{"formula": "open-framework elemental silicon (Si24)", "xc": "CHGNet 0.3.0 (machine-learned potential)", "remark": "without LO-TO splitting", "highest optical phonon frequency at Γ [1/cm]": 375, "expt.": "Si (diamond cubic, Fd-3m): highest zone-centre phonon 520.4 cm⁻¹ (Raman spectroscopy)"}
{"formula": "Au2AgLiCl8", "sg": "P-1, no. 2", "xc": "SevenNet-0+D3(BJ) (machine-learned potential)", "bulk modulus B0 [GPa]": 15}
{"formula": "ordered Sr0.5Ca0.5O", "sg": "P-6m2, no. 187", "xc": "GLLB-SC", "remark": "doubtful", "electron effective mass m* [m₀]": 0.82}
{"formula": "V3AlO6", "sg": "R3", "xc": "PW91", "mean atomic volume [A^3/atom]": 19.6}
{"formula": "CsCl-type ruthenium monosilicide", "sg": "Pm-3m, no. 221", "xc": "PBEsol", "mean atomic volume [A^3/atom]": 12.3}
{"formula": "beta-Y2Si2O7", "sg": "C2/m", "case": "+1.6% uniaxial strain along [001]", "xc": "HSE06@PBE", "calculated band gap Eg [eV]": 6.61}
{"formula": "ordered PbZr0.5Ti0.5O3", "sg": "P4/mmm, no. 123", "xc": "PBE", "remark": "doubtful", "electron effective mass m* [m₀]": 0.75}
{"formula": "ordered W0.5Mo0.5SSe", "sg": "P-3m1, no. 164", "case": "+1% axial strain in the [1-100] direction", "xc": "PBE+D3(BJ)", "strain energy [meV atom⁻¹]": 1.096, "uniaxial normal stress (compression negative) [GPa]": 1.999}
{"formula": "SbNbBi2I2", "sg": "P-6m2", "xc": "LAK", "remark": "doubtful: it includes the strain energy of another functional's geometry", "formation energy from the elements [eV/atom]": 0.32}
{"formula": "GeSSe", "case": "sheet, on the lattice of SnSSe", "xc": "PBE", "avg. NN distance rNN [angstrom]": 2.576, "thickness between the outermost atoms [angstrom]": 2.778, "average distance from the Ge site to its 6 nearest neighbors [angstrom]": 2.589}
{"formula": "NiRu5Ti4", "sg": "P4/mmm, no. 123", "case": "under biaxial strain of -1.5% in the (110) plane", "xc": "PBE", "density of states within about 0.2 eV of the Fermi energy [states/eV per atom]": 0.752, "spin polarization P close to the Fermi level [%]": -11.04, "maximum site-projected spin moment [μ_B]": 0.578}
{"formula": "ZnCu7", "sg": "P2/m, no. 10", "xc": "PW91", "DOS at the Fermi level [states/eV per atom]": 0.288}